First-principles data

Heusler TmAu2In in Fm-3m; r2SCAN; volume 21.0 Å³ per atom [lab value: volume = 20.14 Å³/atom (diffraction)]
Zr<sub>3</sub>Sr<sub>2</sub>BaO<sub>9</sub> in P-3m1, No. 164; r2SCAN; mean electron effective mass 0.51 electron masses